Simulation summary

| compound | space group | system | measured | functional | remark | volume [Å³/atom] |
|---|---|---|---|---|---|---|
| CsCl-type LaCd | Pm-3m, #221 | - | volume = 29.66 Å³/atom (diffraction) | vdW-DF | - | 31.4 |
| HfTiTa2O8 | C222, #21 | - | - | PBEsol | - | 12.9 |
| Nb2WVO8 | C2/m | -0.8% biaxial strain in the (100) plane | - | MACE-MPA-0 (machine-learned potential) | not the ground state; doubtful: it relaxed to a cell whose proportions differ from the given one's by over 8% | 12.0 |
| WMo2Si6 | C222, #21 | -3% biaxial strain parallel to (001) | - | PBEsol | - | 12.7 |
| stannite Cu2HgSnSe4 | I-42m | - | volume = 24.25 Å³/atom (diffraction) | PBE | - | 25.6 |
| In2GaSe3 | C2/m, #12 | - | - | LDA | - | 24.2 |
| PtNi5Ge2Si4 | Pm | +3% biaxial strain in the (010) plane | - | MACE-MPA-0 (machine-learned potential) | - | 12.8 |
| Mg4Ir10CoNiB4 | P4/m, #83 | - | - | PBEsol | - | 12.5 |
| LaNi2 | P6/mmm, #191 | - | LaNi2 (Fd-3m): volume = 15.86 Å³/atom (diffraction) | PBEsol | - | 18.5 |
| La2Co2O3Se2 | I4/mmm, #139 | without spin polarization | La2Co2O3Se2 (I4/mmm): volume = 16.95 Å³/atom (diffraction) | PBEsol | - | 14.9 |
| Mg4S2SeTe | P3m1, #156 | - | - | PBE | - | 26.6 |
| ilmenite CdSnO3 | R-3 | - | - | PBEsol | - | 13.1 |
| high-temperature LaBO3 | - | -1% uniaxial strain parallel to [001] | unstrained LaBO3 (P21/m): volume = 12.86 Å³/atom (diffraction) | PBE+D3 | - | 12.8 |
| TaSi5C5Sn | P3, #143 | -1.5% uniaxial strain parallel to [11-20] | - | PBE | - | 12.4 |
| MnFe2Ni9 | P4/mmm, #123 | +0.5% biaxial strain parallel to (001) | - | MEAM (force field) | - | 11.3 |
| Ga2O3 | R-3, #148 | -1.2% uniaxial strain parallel to [0001] | unstrained Ga2O3 (C2/m): volume = 10.44 Å³/atom (273 K, diffraction) | SevenNet-0 (machine-learned potential) | - | 10.5 |
| ordered W0.5Mo0.5 | Pmmm, #47 | -4.5% biaxial strain parallel to (100) | - | EAM (force field) | - | 15.1 |
| SnWO5 | Pm, #6 | +0.8% biaxial strain parallel to (001) | - | PBEsol | - | 13.8 |
| Nb3Mo3Co7 | R3m, #160 | - | - | PBE | - | 13.2 |
| ZrSiO4 | F-43m, #216 | - | ZrSiO4 (I41/amd): volume = 10.90 Å³/atom (diffraction) | MACE-MPA-0 (machine-learned potential) | - | 24.1 |
| InAlSb2 | R-3m | - | - | r2SCAN | - | 25.9 |
| Sb2Se3 | Pnma, #62 | -0.5% uniaxial strain parallel to [001] | unstrained Sb2Se3 (Pnma): volume = 26.92 Å³/atom (diffraction) | CHGNet 0.3.0+D3(BJ) (machine-learned potential) | - | 24.5 |
| La3ScO6 | P3m1 | - | - | MACE-MPA-0 (machine-learned potential) | - | 15.3 |
| half-Heusler LuNiSb | - | - | volume = 20.04 Å³/atom (diffraction) | PBEsol | - | 19.6 |
| CuSnO3 | R32 | at 5 GPa | - | PET-OMat-S (machine-learned potential) | - | 11.4 |
| SrCaCo2O5 | Pmmm, #47 | - | - | MACE-MPA-0 (machine-learned potential) | - | 12.5 |
| K2Se3 | Cmc2_1, #36 | - | volume = 30.89 Å³/atom (diffraction) | PBEsol | - | 29.2 |
| TiSiO4 | C2, #5 | +1% biaxial strain parallel to (001) | - | PET-OMat-S (machine-learned potential) | - | 21.1 |
| ScPb2VO6 | P4/mmm, #123 | - | - | PBEsol+U | - | 12.4 |
| Pt2Al | P6_3/mmc, #194 | - | - | SevenNet-l3i5 (machine-learned potential) | - | 15.1 |
| PbSiC2 | P3m1, #156 | - | - | PBEsol | - | 13.9 |
| YFeVO4 | P2_1/m, #11 | - | - | PBE+U | - | 13.2 |